DSH gives MgIn2SiN4 in I-42m a calculated bandgap of 2.7 eV.
DFT (r2SCAN) predicts that PuIn2 in Cmmm (remark: not the ground state; doubtful: it relaxed to a cell whose proportions differ from the given one's by over 8%) has a formation energy per atom of -0.4 eV/atom.
PET-MAD-S 1.6 (machine-learned potential) gives CaAu4P2 in R-3m (remark: without LO-TO splitting) a maximum zone-center phonon frequency (no LO-TO splitting) of 224 cm-1.
r2SCAN+rVV10 predicts that CuNb2Se6 in C2/m has a calculated bandgap of 0.0 eV.
hybrid DFT (HSE06) gives hexagonal tungsten silicide in P6_222 (+2% uniaxial deformation along [0001]) a calculated direct gap E_g,dir of 1.132 eV and a median of the energy distribution of optical transitions of 3.936 eV.
DFT (LDA) gives CrCuPd6 in P4/mmm (remark: not the ground state) an electronic density of states near the Fermi level (within about 0.2 eV) of 1.422 states/eV per atom, a degree of spin polarisation around E_F of 34.91 % and a maximum atom-resolved spin moment of 2.259 Bohr magnetons.
DFT-PBEsol gives Ge7C in Pmm2 (+1% (010) biaxial strain) a volume of 20 A^3/atom.
PET-MAD-S 1.6+D3(BJ) (machine-learned potential) gives C6H22F4N2Sn in P-1 a lowest optical phonon frequency at Γ (imaginary shown as negative) of 53.92 cm-1.
DFT-PBEsol gives Ta4Cr3C7 in R3 (up-up-down spin configuration) a lattice parameter along the a axis of 8.087 Å, a unit-cell parameter c of 7.463 Å, a ρ of 11.39 g/cm3 and a nearest-neighbor distance averaged over all atoms of 2.069 Å.
In experiments on C15H10O2 (P-1) at ambient pressure, the volume is 9.78 Å³/atom (296 K, diffraction). rVV10 gives C15H10O2 in P-1 (at 4.5 GPa) a volume of 8 A^3/atom.
MACE-MPA-0 (machine-learned potential) gives YFeB in P4/nmm (+1% biaxial strain in the (001) plane) a volume of 16 A^3/atom.
rVV10 gives FeMoO4Cl in P4/nmm a formation energy per atom of -1.7 eV/atom.
rMS-RPBEl gives ReNi4 in I4/m a volume of 11 A^3/atom.
DFT (r2SCAN) predicts that B2 uranium monoantimonide (remark: doubtful; without LO-TO splitting) has a maximum zone-center phonon frequency (no LO-TO splitting) of 107 cm-1.
PET-OMat-S (machine-learned potential) gives NbW4Mo5 in P4/mmm a C44 of 107.0 GPa, a polycrystalline Poisson's ratio ν (Hill average) of 0.299, a speed of sound (longitudinal, polycrystalline) of 5.601 km/s, a speed of sound (shear waves, polycrystal) of 3.001 km/s and a Debye temperature (elastic) of 394.7 K.
PET-OMAD-S (machine-learned potential) gives SrPt2SnGe in P4/nmm a formation energy per atom of -0.8 eV/atom.
hybrid DFT (HSE06) gives Ag6Au2In in Immm a calculated bandgap of 0.0 eV.
WC predicts that Ba2PbWO6 in C2/m (remark: doubtful) has a CBM effective mass of 0.54 m₀.
BLYP gives MgSn3N4 in Pm-3m a polycrystalline Poisson's ratio ν (Hill average) of 0.241, a speed of sound (longitudinal, polycrystalline) of 6.001 km/s, a speed of sound (shear waves, polycrystal) of 3.507 km/s and a Debye temperature (elastic) of 483.9 K.
GW (G₀W₀@PBE) gives KSnP in P63mc a calculated direct gap E_g,dir of 1.410 eV.
DFT (r2SCAN) gives Co4Al3Ni in Immm an electronic density of states near the Fermi level (within about 0.2 eV) of 0.524 states/eV per atom, a degree of spin polarisation around E_F of -38.11 % and a maximum atom-resolved spin moment of 1.880 Bohr magnetons.
hybrid DFT (HSE06) predicts that SrSn2Se3 in Immm (+2.4% uniaxial deformation along [010]) has a calculated bandgap of 1.0 eV.
r2SCAN50 predicts that SbSe2 in C2/m ((001) in-plane biaxial strain of +3%, no out-of-plane cell relaxation) has a calculated direct gap E_g,dir of 3.434 eV.
DFT-PBEsol gives Y3Ru2Pb in P4/mmm an electronic density of states near the Fermi level (within about 0.2 eV) of 0.606 states/eV per atom.